Compound	Space group	System	Method	Remark	Result	lab value
PdRuGe2	P2_1, monoclinic	(001) plane strained biaxially by -2.4%	PBE	-	calculated band gap 0.00 eV	-
ordered Cd0.25Zn0.75Te	Cm, monoclinic	-	GLLB-SC	-	direction-averaged hole mass mh (harmonic mean) 0.215 m₀	-
AlRuLa2O6	C2/m, monoclinic	-	MACE-MPA-0 (machine-learned potential)	-	cell volume per atom 12.0 Å³/atom	-
magnesium sulphide	F-43m, cubic	-	r2SCAN+D4	-	Hill-averaged Poisson ratio 0.348; aggregate compressional wave velocity VP 6.577 km s⁻¹; S-wave velocity of the polycrystalline material 3.179 km s⁻¹; Debye temperature ΘD from the average sound velocity 377.6 K	-
MgZnIn4O8	F-43m	-	PBE	-	ε(0) 10.7	-
Sr2HfZrO6	I4/m	-	r2SCAN	-	calculated lowest direct band-gap energy E_dir 4.395 eV	-
Ti2SnBaO6	Imm2, orthorhombic	-	PBEsol	-	lowest ω_opt(Γ) (< 0 if imaginary) 54.23 1/cm; mean electronic dielectric constant ε∞ 6.699; static refractive index n(0) averaged over directions 2.588	-
NaRbO	P4/nmm, tetragonal	-	HSE06	-	calculated lowest direct band-gap energy E_dir 2.130 eV	-
Pd3Co7	P3m1, trigonal	+0.5% [1-100] uniaxial strain	PBE	-	net spin moment 1.31 μ_B/atom	-
ordered GaSe0.25S0.75	Pm, monoclinic	-	PET-MAD-S 1.6 (machine-learned potential)	doubtful: it relaxed to a cell whose proportions differ from the given one's by over 8%	formation energy from the elements -0.68 eV per atom	-
B1 cerium mononitride	-	-	PBE	-	cell volume per atom 16.1 Å³/atom	volume 15.73 Å³/atom (diffraction)
GaCuLi6	P-6m2, hexagonal	-	PET-OMAD-S (machine-learned potential)	-	K0 24 GPa	-
PbCo3N	Pm-3m, cubic	-	PET-OMat-S (machine-learned potential)	-	K0 145 GPa	-
ordered Mg0.2Zn0.8O	R3m, rhombohedral	(0001) plane strained biaxially by +0.5%	SevenNet-0 (machine-learned potential)	-	cell volume per atom 12.5 Å³/atom	-
Mo3TaSe8	Imm2, orthorhombic	(010) plane strained biaxially by -1%	GFN1-xTB (tight binding)	-	near-Fermi-level density of states (DOS, window half-width ≈ 0.4 eV) 0.307 states/eV per atom; E_strain 1.998 meV per atom; average in-plane stress (tensile positive) -1.704 GPa	-
Al4TeSe2S	-	sheet	PBE+D3(BJ)	-	average electron effective mass 0.46 m₀	-
manganese diboride	P6/mmm, hexagonal	(0001) plane strained biaxially by -3%	PBEsol	-	strain component in the direction normal to (0001) 2.643 %	-
ordered W0.5Mo0.5Se2	-	isolated sheet	HSE03	-	electron affinity χ 3.58 eV	-
MnCoAgF6	P321, trigonal	-	PBE+U	-	formation energy from the elements -2.23 eV per atom	-
SnSi2O6	C222	-1.2% uniaxial strain along [010]	HSE06@PBE	-	calculated band gap 5.16 eV	-
BC8 elemental silicon	-	(001) plane strained biaxially by -2%	PBE	-	volumetric mass density 2.605 g/cm³; ⟨dNN⟩ 2.340 angstrom; distance from silicon to the closest atom in its first coordination shell 2.340 angstrom; d_max from Si to its first coordination shell 2.377 angstrom; strain component in the direction normal to (001) 0.975 %	Si (Si-III (gamma), cubic, Ia-3): density 2.559 g/cm³ (metastable, after pressure release)
AlGa3In2Sb6	Cm, monoclinic	[010], [100] shear strain component = +3.6%	r2SCAN	-	E_strain 3.772 meV per atom; shear stress 1.066 GPa	-
ordered Ti0.5Zr0.5N	P-6m2, hexagonal	-	PBEsol	-	cell volume per atom 10.8 Å³/atom	-
WHfO4	Cmmm, orthorhombic	-1% [001] uniaxial strain	PBE	-	cell volume per atom 12.1 Å³/atom	-
Hf2Si3C5	R3m, rhombohedral	(0001) plane strained biaxially by +3%	SCAN	-	calculated lowest direct band-gap energy E_dir 1.446 eV	-
CsICl2	R-3m	-	PBEsol+D3(BJ)	-	cell volume per atom 31.7 Å³/atom	volume 35.27 Å³/atom (diffraction)
LiO4I	I4_1/a, tetragonal	-	PBEsol+D3	doubtful: the cell is unstable against strain in DFT	K0 48 GPa	-
fcc calcium metal	Fm-3m, cubic	-1% [001] uniaxial strain	RPBE	-	calculated band gap 0.00 eV	unstrained Ca (Fm-3m): band gap 0 eV (a metal, no gap)
AuNiSeTe	R3m	at 12 GPa	PBEsol	-	cell parameter a 3.516 angstrom; volumetric mass density 11.16 g/cm³; ⟨dNN⟩ 2.494 angstrom; avg. NN distance at the Au site (6 neighbors) 2.756 angstrom	-
MgCd3Zn2Te6	P3m1	-2% biaxial strain in the (0001) plane	PBEsol	-	E_strain 6.461 meV per atom; average in-plane stress (tensile positive) -1.579 GPa	-
NiCoGe2	Pmc2_1, orthorhombic	(100) plane strained biaxially by -1.5%	PBE	-	cell parameter a 3.491 angstrom; unit cell dimension b 5.860 angstrom; c-axis length 5.233 angstrom; volumetric mass density 8.155 g/cm³; ⟨dNN⟩ 2.339 angstrom; distance from cobalt to the closest atom in its first coordination shell 2.334 angstrom	-
Mn2CsP2	I4/mmm, tetragonal	-	r2SCAN	-	net spin moment 0.85 μ_B/atom	-